At the r2SCAN level, 6H-LiBa3Ru2O9 (remark: not the ground state) shows an average DOS within approximately ±0.4 eV of the Fermi level of 0.255 states/eV per atom, a spin polarization P close to the Fermi level of 98.32 % and a highest spin moment of any atom of 1.215 Bohr magnetons.
According to PBE, cubic lead(II) zirconate has a VRH Poisson's ratio of 0.286, a vL (polycrystal) of 5.764 km/s, a transverse sound velocity vt of the polycrystalline aggregate of 3.154 km/s and a θD from the mean sound velocity of 427.5 K.
At the PBE level, Tl3AsSe2S [Cm] (-1.6% axial strain in the [001] direction) shows a calculated E_gap of 0.9 eV.
According to r2SCAN, Pd2SeTe [P-6m2] (+2% biaxial strain in the (0001) plane) has an average DOS within approximately ±0.2 eV of the Fermi level of 0.553 states/eV per atom.
At the PBE level, Hf2RuNi [P4/mmm] (+2% (001) biaxial strain) shows an average DOS within approximately ±0.2 eV of the Fermi level of 0.722 states/eV per atom and an avg. in-plane stress (+ = tension) of 4.950 GPa.
According to PBE+D3(BJ), HfTiBr5Cl3 [P1] (-1.5% (001) biaxial strain) has a calculated E_gap of 1.7 eV.
At the PBE level, Hf6Ni16Ge7 [Fm-3m] shows an a of 11.59 Å. In experiments on it, a = 11.606 Å (Mg6Cu16Si7 type).
At the rigid-ion Morse (force field) level, ordered Zr0.25Ti0.75O2 [Cm] (-1.5% (010) biaxial strain) shows an E_strain of 6.526 meV per atom and an avg. in-plane stress (+ = tension) of -5.943 GPa.
According to PET-OMAD-S+D3(BJ) (machine-learned potential), CaMg7Ge4 [P-43m] has a lowest optical-branch frequency at the BZ center (negative for an imaginary mode) of 109.2 cm-1.
According to PBEsol, Sn [P4/nmm] (-1% uniaxial strain along [001]) has an average DOS within approximately ±0.4 eV of the Fermi level of 0.538 states/eV per atom, a max. Γ phonon freq. (computed cell) of 120.5 cm-1, an E_strain of 23.45 meV per atom and a uniaxial tensile stress (negative in compression) of -0.983 GPa.
According to PBE, NiCuZn2 [Pmmm] (+2.4% biaxial strain in the (010) plane, other dimensions held) has a lowest optical-branch frequency at the BZ center (negative for an imaginary mode) of 119.6 cm-1.
According to PBEsol, hcp metallic silver [P6_3/mmc] ((0001) plane strained biaxially by +3%, remaining dimensions unchanged) has a lowest optical-branch frequency at the BZ center (negative for an imaginary mode) of 70.80 cm-1.
At the PBE level, ordered Na1.5Li1.5Sb [P3m1] shows a ΔHf of -0.5 eV/atom.
At the PET-OMat-S (machine-learned potential) level, Ga3PAsSb [P3m1] (-1.5% (0001) biaxial strain) shows an E_strain of 4.554 meV per atom and an avg. in-plane stress (+ = tension) of -2.011 GPa.
At the GFN1-xTB (tight binding) level, GeSi2N4 [Pm] (+1% axial strain in the [100] direction) shows a mh* (harmonic average over directions) of 2.023 mₑ, an E_strain of 0.699 meV per atom and a uniaxial tensile stress (negative in compression) of 1.923 GPa.
At the HSE03 level, a freestanding sheet of GeSSe shows a calculated E_gap of 0.5 eV.
According to MACE-MPA-0 (machine-learned potential), Ge3SiO8 [R-3] (+1.6% uniaxial strain along [1-100], other dimensions held) has an E_strain of 3.166 meV per atom and a uniaxial tensile stress (negative in compression) of 7.185 GPa.
At the PET-MAD-S 1.6 (machine-learned potential) level, CsTlFBr [P4mm] shows a polycrystalline shear modulus in the Voigt-Reuss-Hill approximation of 4.54 GPa, a polycrystalline Young's modulus (Hill) of 12.37 GPa, an elastic stiffness constant C11 of 21.69 GPa, an elastic stiffness constant C12 of 11.21 GPa, an elastic stiffness constant C13 of 10.60 GPa and an elastic stiffness constant C33 of 27.27 GPa.
According to PET-MAD-S 1.6 (machine-learned potential), ordered Si1.5Ge0.5C [P3m1] has an elastic stiffness constant C44 of 79.24 GPa.
At the LDA level, a freestanding sheet of Bi3Sb3SeS2Te6 (under an in-plane biaxial strain of -1.6%) (remark: doubtful) shows an electron affinity of 4.1 eV.
At the PBEsol level, a freestanding sheet of ordered SnS0.5Se0.5 shows a mean in-plane stiffness (2D Young's modulus) of 37.52 N/m.
At the PET-OMat-S (machine-learned potential) level, tr3-calcium disilicide (+1.2% (0001) biaxial strain) shows an average volume per atom of 23 Å3/atom. In experiments on unstrained CaSi2 (P-3m1), the volume is 22.25 Å³/atom (diffraction).
According to PBE, cobalt monoarsenide (CoAs) [Pnma] (-1.5% (001) biaxial strain) has a magnetic moment per atom of 0.1 μB/atom.
According to LDA, anhydrite (anhydrous calcium sulfate) (+1.6% axial strain in the [100] direction) has a calculated E_gap of 6.0 eV.